Computed values

- Ag₂TaHf₅ (space group P4̄m2, #115), +1.2% axial strain in the [001] direction: r²SCAN calculated band gap Eg 0.00 eV
- Sn₄CdS₂Te₃ (space group I4/mmm, #139): HSE calculated band gap Eg 0.00 eV
- ScHSSe (space group Cmc21): r2SCAN0 calculated band gap Eg 2.97 eV
- BeZnSeTe (space group P3m1, #156): r²SCAN calculated band gap Eg 1.67 eV
- BiIn₂LaSe₄ (space group P2/m, #10): GGA-PBEsol calculated band gap Eg 0.00 eV
- In₃ScN₄ (space group P4̄3m, #215): HSE calculated band gap Eg 2.09 eV
- kesterite Cu2ZnSnSe4 (space group I-4), +4.5% shear strain between [100] and [001]: HSE calculated band gap Eg 0.70 eV [measured: unstrained Cu2ZnSnSe4 (kesterite, I-4): band gap = 1.05 eV (300 K, direct)]
- CGe₁₃Si₂ (space group P3m1, #156): HSE calculated band gap Eg 0.00 eV
- CaC₂ (space group I4/mmm, #139): r²SCAN calculated band gap Eg 1.51 eV
- GdAgOSe (space group P4/nmm), on the lattice of LaAgOSe: PBEsol+SOC calculated band gap Eg 0.66 eV
- ZnCd₆MgS₈ (space group P4̄2m, #111), under an applied pressure of 4 GPa: WC calculated band gap Eg 1.41 eV
- Ga₂In₄Se₅S (space group P3m1, #156): r2SCAN+D3(BJ) calculated band gap Eg 0.87 eV
- Nb₇Ta₂ (space group C2/m, #12), under an applied pressure of 2 GPa: SG4 calculated band gap Eg 0.00 eV
- RhSeBr (space group P3m1, #156): HSE calculated band gap Eg 1.80 eV
- alpha-O, biaxially strained by -3% in the (100) plane: rVV10+SOC calculated band gap Eg 1.05 eV
- CuBa₄O₅ (space group I4/m, #87): HSE calculated band gap Eg 2.81 eV
- Au4Ag3CdIn (space group P1): r²SCAN calculated band gap Eg 0.00 eV
- BiLaMg₂O₆ (space group R3, #146), R3 ordering, 100% unlike pairs: r2SCAN+rVV10 calculated band gap Eg 2.12 eV
- Al₂AuNi₃ (space group P6/mmm, #191): LDA+SOC calculated band gap Eg 0.00 eV
- AlCu₂Au (space group P4/mmm, #123): TM calculated band gap Eg 0.00 eV
- ScNaSnS4 (space group Imma), on the lattice of ScAgSnS4: r2SCAN+D3(BJ)-ATM calculated band gap Eg 1.00 eV
- Cd₂PtPd₂O₈ (space group C2/m, #12): HSE calculated band gap Eg 2.55 eV
- r-BN (space group R3m, #160), under an applied pressure of 4.5 GPa: rVV10 calculated band gap Eg 3.91 eV [measured: BN (3-layer polytype, R3m) at ambient pressure: optical gap = 5.95 eV (8 K, micro-photoluminescence)]
- GaY₃Se₄S₂ (space group P1, #1), biaxially strained by +3.6% in the (001) plane: HSE calculated band gap Eg 2.41 eV
- TiCo6Si5 (space group Cmmm): HSE calculated band gap Eg 0.00 eV
- Ni₃Co₃PdMn (space group Amm2, #38): r²SCAN calculated band gap Eg 0.00 eV
- Ca₅SrSe₆ (space group C2/m, #12): HSE12 calculated band gap Eg 3.35 eV
- TaIr2 (space group Fd-3m): HSE calculated band gap Eg 0.00 eV
- WVSiC₃ (space group P3m1, #156): HSE12s calculated band gap Eg 0.00 eV
- Mg₃Cd₃S₂Se₄ (space group P3m1, #156), -3% axial strain in the [112̄0] direction: CAM-B3LYP calculated band gap Eg 4.76 eV
- InAl4N2P3 (space group R3m): B1WC calculated band gap Eg 0.67 eV
- CB₄Cl₆O (space group R3m, #160), under an applied pressure of 1 GPa: DD-RSH-CAM calculated band gap Eg 7.22 eV